Calculated properties

When NaSr2Hf4Zn12 [R3m] is calculated with r2SCAN+rVV10, the volumetric mass density is 7.27 g cm⁻³, the formation energy ΔEcp relative to the most competing phases is 33 meV atom⁻¹, the cohesive energy (E_coh) is 2.98 eV per atom and the Fermi-level density of states is 0.36 per eV per atom.
When AlAs (aluminum arsenide) [Pbca] is calculated with DFT (r2SCAN), the average volume per atom is 23.4 Å³/atom. In experiments on AlAs (F-43m), the volume is 22.67 Å³/atom (diffraction).
When CuRu2S2Cl [I4/mmm] is calculated with DFT (r2SCAN), the bulk modulus is 105 GPa.
We ran DFT (r2SCAN) on Ti7InB12Sb [P3m1] and found that its net magnetic moment μ is 0.00 μB per atom.
When the (001) surface of Al32AsP31 [Pm] is calculated with DFT (r2SCAN), the specific surface energy is 0.36 J/m^2.
We ran hybrid DFT (HSE06) on Mg2CdZnO4 [I-42m] and found that its calculated electronic band gap is 3.00 eV.
When Sr2FeScO5 [P2_1/c] is calculated with r2SCAN+U, the modulus of elasticity in shear is 40 GPa and the elastic modulus is 104 GPa.
When PuO2(SO4) (plutonyl sulfate) [C2/c] is calculated with hybrid DFT (HSE06), the calculated smallest direct band-gap energy Eg,dir is 3.58 eV.
We ran r2SCAN+rVV10 on Sr2PN3 [Cmce] and found that its bulk modulus is 116 GPa.
When L12 ScPt3 [Pm-3m] is calculated with DFT (r2SCAN), the ΔHf is -1.12 eV per atom. When it is measured, the formation enthalpy is -380 kJ/mol, or -0.98 eV/atom.
We ran r2SCAN+rVV10 on the (11-20) surface of Mg4Zn2As2Te3 [P6_3/mmc] and found that its ionisation energy is 5.16 eV.
We ran r2SCAN+rVV10 on HfTa2O3(PO4)2F2 [Pc] and found that its calculated electronic band gap is 4.05 eV.